DFT results

compound; symmetry; case; method; result; observed
Ge₂InO₇Y; C2, no. 5; (001) in-plane biaxial strain of +2%, no out-of-plane cell relaxation; vdW-DF-C09; computed smallest direct gap 2.583 eV; -
MnO₃Si; R3̄, no. 148; (0001) in-plane biaxial strain of +1.6%, no out-of-plane cell relaxation; HSE; "computed smallest direct gap 5.247 eV; largest spin moment on one atom 4.348 μB; energy relative to the unstrained cell 8.299 meV/atom; mean in-plane stress, positive in tension 8.531 GPa"; -
ordered CuIn₀.₅Ga₀.₅Te₂; I4̄, no. 82; -; PBE0; computed smallest direct gap 1.730 eV; CuIn0.5Ga0.5Te2 (alloy, I-42d): band gap 1.27 eV (film, optical absorption)
wolframite-type MgO₄W; -; -; rev-vdW-DF2; computed smallest direct gap 3.356 eV; band gap 4.06 eV (wolframite, direct, optical absorption)
CaIn₂P₂; R3̄m, no. 166; -; HSE; computed smallest direct gap 1.183 eV; -
Ta2O5; Cmmm; +3.6% shear strain between [100] and [010]; GGA-PBEsol; computed smallest direct gap 2.923 eV; unstrained Ta2O5 (Amm2): band gap 4.0 eV (powder, diffuse reflectance)
InS; R3m, no. 160; biaxially strained by -3.6% in the (0001) plane; HSE06+D3(BJ); computed smallest direct gap 2.392 eV; unstrained InS (β, orthorhombic): smallest direct gap 2.58 eV
ClPS; P3m1, no. 156; -; rev-vdW-DF2; computed smallest direct gap 1.272 eV; -
LaO₂TeY; I4mm, no. 107; -; sX-LDA; computed smallest direct gap 2.679 eV; -
ordered Mg₀.₅Hg₀.₅S; I4̄2d, no. 122; -; mTASK; computed smallest direct gap 2.790 eV; -
At₃CsRb₂; P3̄m1, no. 164; -; r²SCAN; computed smallest direct gap 3.605 eV; -
tetragonal zircon BiVO4; I41/amd; +1.6% biaxial strain in the (001) plane; LMBJ; computed smallest direct gap 3.245 eV; -